Task: estimate the PBE result for Ga1 O6 V1 W1 (P4_2nm).
Answer: magnetic moment per atom 0.00 μ_B/atom

Task: estimate the r2SCAN+U result for F6 Fe1 Mg1 (Cmmm).
Answer: density ρ 3.28 g/cc

Task: estimate the HSE06 result for B2PS (P-3m1).
Answer: magnetic moment per atom 0.00 μ_B/atom

Task: estimate the r2SCAN+rVV10 result for Al1 C6 Sc7 (R3).
Answer: calculated band-gap energy 0.23 eV

Q: What does r2SCAN+rVV10 give for Li2PtAs2 (P21/c)?
A: The bulk modulus is 73 GPa.

Task: estimate the PBE result for YGaF6 (P-31c).
Answer: ΔE_f -3.34 eV atom⁻¹

Q: What does r2SCAN give for CsRu(PO4)2 (C2/m)?
A: The magnetic moment per atom is 0.00 μ_B/atom.

Task: estimate the r2SCAN result for Mg3 Ni1 O4 (Pm-3m).
Answer: density ρ 4.42 g/cc, energy relative to competing phases -15 meV/atom and atomisation energy per atom 5.18 eV atom⁻¹

In the lab, HfSiO4 (I41/amd) shows a highest zone-centre phonon of 1018 cm⁻¹ (Raman spectroscopy).
Task: estimate the r2SCAN result for zircon-type hafnium orthosilicate (remark: without LO-TO splitting).
Answer: top zone-centre optical mode 1026 cm-1

Task: estimate the r2SCAN+rVV10 result for diarsenic trioxide (P2_1).
Answer: magnetic moment per atom 0.00 μ_B/atom

Task: estimate the PBE result for B2 Ca3 Pt7 (R-3m).
Answer: volume 16.8 Å^3/atom

Task: estimate the r2SCAN result for Be1 Cr1 Mn1 O4 (Pnma).
Answer: ΔE_f -2.42 eV atom⁻¹

Q: What does r2SCAN give for Ba2 Fe1 O6 Ru1 (P6_3mc)?
A: The density ρ is 6.43 g/cc and the atomisation energy per atom is 5.40 eV atom⁻¹.

In the lab, KAs2 (phase not stated) shows a formation enthalpy of -127.2 kJ/mol (298 K).
Q: What does r2SCAN+rVV10 give for KAs2 (C2/m)?
A: The ΔE_f is -0.47 eV atom⁻¹.

Q: What does derived from the RPA on formation and cohesion (on PBEsol's orbitals) give for Br1 Cs2 N3 (P4/mbm)?
A: The RPA-calculated energy of formation per atom of nitrogen is -1.42 eV.

Q: What does PBEsol+DMFT at 600 K with a fixed double counting, paramagnetic give for La1 Mn1 Si1 (P4/nmm) (double counting: fixed, kelvin: 600)?
A: The DMFT spectral gap in the paramagnetic state is 0.0 eV, the largest persistent on-site moment along one axis in the paramagnetic DMFT solution is 3.2 μ_B and the maximum root-mean-square z component of the instantaneous local moment in DMFT is 3.44 μ_B.

Q: What does r2SCAN+U give for CoSbOF5 (P2/c)?
A: The density ρ is 4.69 g/cc and the energy relative to competing phases is 5 meV/atom.

Q: What does r2SCAN give for Au3 Ir1 Zn4 (Im-3m)?
A: The ΔE_f is -0.20 eV atom⁻¹.

Q: What does r2SCAN give for As1 Cu1 Y1 (Pnma)?
A: The magnetic moment per atom is 0.00 μ_B/atom.

Task: estimate the PBEsol+DMFT at 600 K result for Mn4 O6 Si1 (I-4) (double counting: following, kelvin: 600).
Answer: magnetic-ion contribution to the states at the poorer edge of the DMFT gap (0 if there is no gap or a wide band sets it) 0.0 %

As measured, Fe1 O3 Sr2 (phase not stated) has an ordered moment of 3.1 μB (for Fe).
Q: What does r2SCAN+U give for Fe1 O3 Sr2 (Immm)?
A: The largest atomic magnetic moment is 3.36 μ_B, the μ_0M is 0.00 T and the E(lowest non-FM order) − E(FM) is -80 meV per magnetic atom.

Q: What does PBE give for Be1 Li1 N1 (Pnma)?
A: The calculated band-gap energy is 4.69 eV.

Q: What does HSEsol give for In1 Lu1 N2 (I4_1/amd)?
A: The calculated band-gap energy is 2.32 eV.

Task: estimate the PBE result for RbZnVO4 (P63).
Answer: ΔE_f -2.13 eV atom⁻¹